First-principles data

According to MACE-MPA-0 (machine-learned potential), Co2HfV2 (I4/mmm) has a softest optical mode frequency at q = 0 (negative if unstable) of 99.20 1/cm. At the rev-vdW-DF2 level, trigonal CrS2Se4Ti2 (P3m1, no. 156) shows a D(E) averaged from about 0.2 eV below to about 0.2 eV above E_F of 0.439 states/eV per atom, a spin polarization near E_F of 44.56 % and a max. atomic spin moment m_s of 2.442 μB. According to DFT-PBE, a 2D sheet of SSe3SnTi has an electron work function of 5.80 eV. According to rev-vdW-DF2, rhombohedral AsGePSi (R3m, no. 160) has a ρ_calc of 4.057 g/cm3, a mean nearest-neighbour distance of 2.320 Å, an a-axis lattice constant of 3.327 Å, a cell parameter along the c axis of 26.47 Å and an average distance from the Ge site to its first coordination shell of 2.465 Å. At the PET-OMat-S (machine-learned potential) level, Mg3ZnO4 (Pm-3m) (remark: without LO-TO splitting) shows a highest-frequency Γ mode without LO–TO splitting of 503 1/cm. According to DFT-PBEsol, orthorhombic ClCoN2Zr (F222, no. 22) has a net magnetization of 0.00 μB/atom. At the DFT-r2SCAN level, B2 BePd (Pm-3m, no. 221) shows a volume per atom of 11.2 Å^3/atom. Experimentally, BePd (Pm-3m) has a volume of 11.13 Å³/atom (diffraction). At the PBE+D3(BJ) level, In3Ga3S2Se4 (Cm) (-1.5% biaxial strain in the (001) plane) shows a calculated band gap of 0.52 eV. According to DFT-PBEsol, CoNi3Al4 (Im-3m) (+1% biaxial strain in the (001) plane, other dimensions held) has a D(E) averaged from about 0.2 eV below to about 0.2 eV above E_F of 0.564 states/eV per atom, a spin polarization near E_F of -19.10 %, a max. atomic spin moment m_s of 0.627 μB, an E_strained − E_unstrained of 2.569 meV/atom and a ⟨σ_∥⟩ (tension positive) of 3.534 GPa. According to WC, GeHf3O8 (C2) (+3.38% shear strain between [001] and [010]) (remark: doubtful) has an orientationally averaged effective hole mass (harmonic average) of 1.998 m0. According to MACE-MPA-0 (machine-learned potential), tetragonal InNdOS (P4/nmm, no. 129) has a volume per atom of 20.9 Å^3/atom. At the LAK level, tetragonal O4TaV (I-4m2, no. 119) (-3% biaxial strain in the (110) plane) shows a net magnetization of 0.33 μB/atom. According to WC, MnP-type iron monophosphide has a net magnetization of 0.00 μB/atom. At the optB88-vdW level, W3TaSe4Te4 (Pmm2) shows a D(E) averaged from about 0.4 eV below to about 0.4 eV above E_F of 0.253 states/eV per atom. According to PW91, tetragonal GaNbO6Sr2 (P4/mmm, no. 123) (+1.2% shear strain between [100] and [001]) has an E_strained − E_unstrained of 0.493 meV/atom and a shearing stress of 1.004 GPa. At the PET-MAD-S 1.6 (machine-learned potential) level, trigonal Cl6Cs2WZr (P-3m1, no. 164) (remark: without LO-TO splitting) shows a highest-frequency Γ mode without LO–TO splitting of 281 1/cm. According to DFT-PBEsol, cubic Fe4SrZr (F-43m, no. 216) (spins ferromagnetic) has a D(E) averaged from about 0.2 eV below to about 0.2 eV above E_F of 1.190 states/eV per atom, a spin polarization near E_F of -31.89 % and a max. atomic spin moment m_s of 2.103 μB. According to DFT-PBE, GeSi3 (P3m1) (+1.6% uniaxial strain along [0001]) has an a-axis lattice constant of 3.895 Å, a cell parameter along the c axis of 6.550 Å, a ρ_calc of 3.028 g/cm3, a mean nearest-neighbour distance of 2.398 Å, a d_min(Si–first shell) of 2.388 Å and a distance from Si to its farthest first-shell neighbor of 2.468 Å. At the DFT-PBE level, rhombohedral AsIn2Sb (R-3m, no. 166) (-1% biaxial strain in the (10-10) plane) shows a volume per atom of 26.2 Å^3/atom. At the DFT (LDA) level, cubic cadmium thiogallate (CdGa2S4) (Fd-3m, no. 227) shows a formation energy per atom of -0.72 eV/atom. At the PET-OMAD-S+D3(BJ) (machine-learned potential) level, trigonal BaBi2Mg2 (P-3m1, no. 164) (+3% biaxial strain in the (0001) plane, other dimensions held) (remark: without LO-TO splitting) shows a highest-frequency Γ mode without LO–TO splitting of 217 1/cm. According to DFT-PBEsol, NbTi2TaGe4 (Pmmm) (at 16 GPa) has a volume per atom of 14.6 Å^3/atom. At the DFT-PBE level, tetragonal CoPdSi2 (P4mm, no. 99) shows an average electron speed at the Fermi level of 3.691 10⁵ m/s. At the DFT-PBEsol level, tetragonal zinc silicon arsenide (ZnSiAs2) (P4/mmm, no. 123) shows a formation energy per atom of 0.33 eV/atom. When ZnSiAs2 (I-42d) is measured, the formation enthalpy is -92.9 kJ/mol. According to DFT-PBEsol, a 2D sheet of cadmium iodide (CdI2) (+1.5% biaxial strain in its plane) has a softest optical mode frequency at q = 0 (negative if unstable) of 50.64 1/cm. At the DFT-r2SCAN level, trigonal Al2Ga (P-3m1, no. 164) (+3% uniaxial strain along [0001]) shows a calculated band gap of 0.00 eV. According to TPSS, orthorhombic Hf3N2Zr (Amm2, no. 38) (at 20 GPa) has a volume per atom of 14.3 Å^3/atom. At the DFT-PBEsol level, cubic Al12Mo (Im-3, no. 204) (+1.5% shear strain between [110] and [001]) shows a D(E) averaged from about 0.4 eV below to about 0.4 eV above E_F of 0.321 states/eV per atom, an E_strained − E_unstrained of 0.584 meV/atom and a shearing stress of 0.807 GPa. According to TPSS, tetragonal HfN2Sr (P4/nmm, no. 129) (at 20 GPa) has a calculated band gap of 1.36 eV. At the DFT (LDA) level, monoclinic Se2Te3Zn5 (C2/m, no. 12) shows a D(E) averaged from about 0.2 eV below to about 0.2 eV above E_F of 0.404 states/eV per atom. According to WC, triclinic AsO8SbTa2 (P1, no. 1) has a calculated minimum direct energy gap of 2.667 eV. At the DFT-r2SCAN level, rhombohedral lithium hexafluoroaurate (LiAuF6) (R-3, no. 148) shows a softest optical mode frequency at q = 0 (negative if unstable) of 125.7 1/cm.